DFT results

wurtzite ZnO in P63mc by WC -> calculated min. direct gap 0.686 eV [expt.: band gap = 3.2 eV (300 K)]
HgO3Re in Pm-3m by r2SCAN -> lattice constant a 3.913 Å
vacancy-ordered double perovskite Cl6Cs2Pb in Fm-3m by PET-MAD-S 1.6 (machine-learned potential) -> enthalpy of formation -1.6 eV atom⁻¹
O2Si, (0001) slab, thickness ≈ 9 Å by revTPSS -> conduction band minimum below the vacuum level 4.6 eV
alpha-PtTi, (001) surface, 4.8 Å thick by r2SCAN -> electronic density of states near the Fermi level (within about 0.2 eV) 0.767 states/eV per atom
AlTi in P4/nmm by r2SCAN -> enthalpy of formation -0.2 eV atom⁻¹ [expt.: AlTi (P4/mmm): formation enthalpy = -72.4 kJ/mol (from fcc Al and alpha-Ti)]
wurtzite CdSe in P63mc, neutral V_{Cd}, supercell of 36 atoms, under cadmium-rich conditions by PET-OMat-S (machine-learned potential) -> E_form 3.0 eV
Si2GeO6 in C222 by PBEsol (remark: doubtful: the cell and its end members may not have kept one structure) -> energy of mixing ΔE_mix (reference states: SiO2 and GeO2, both in space group P6422) 3.100 meV per atom
Te in Pm-3m, (111) surface, 3.6 Å thick by MACE-MPA-0 (machine-learned potential) -> surface energy per unit area 0.3 J/m²
Pt2Si in Pnma, (010) surface, 5.5 Å thick by WC -> surface energy per unit area 1.9 J/m²
CGe2Si2Sn in Imm2, (100) surface, 3.6 Å thick by optB88-vdW -> ionisation energy 4.9 eV
rhombohedral GeSe, 2D slab, thickness 1 layer by rSCAN (remark: doubtful) -> conduction band minimum below the vacuum level 3.3 eV [expt.: GeSe (Pnma): electron affinity = 4.27 eV (ionisation energy less the band gap)]